DFT results

PET-OMat-S (machine-learned potential) run on InB₄P₂Sb₃ (R3m), 4 GPa finished: atomic volume = 18 Å^3/atom
AM05 run on Sc₂MoAl₃ (R3̄m) finished: atomic volume = 18 Å^3/atom
HSE06 hybrid DFT run on cubic sodium borohydride (F4̄3m) finished: atomic volume = 9 Å^3/atom
r2SCAN+D3(BJ)-ATM run on HgS (P42/mnm) finished: atomic volume = 27 Å^3/atom; vs expt.: HgS (F-43m): volume = 25.05 Å³/atom (diffraction)
DFT-LDA run on TlAsSe2 (R3m) finished: atomic volume = 24 Å^3/atom; vs expt.: TlAsSe2 (P21/c): volume = 27.29 Å³/atom (293 K, diffraction)
HSE06 hybrid DFT run on 2H-Si₀.₅Ge₀.₅ finished: atomic volume = 21 Å^3/atom
DFT (PBEsol) run on KAgF6 (R-3m) (remark: doubtful: two programs disagree under PBEsol) finished: atomic volume = 15 Å^3/atom
PET-OMAD-S (machine-learned potential) run on AgBTe₂ (Cc), 4 GPa finished: atomic volume = 22 Å^3/atom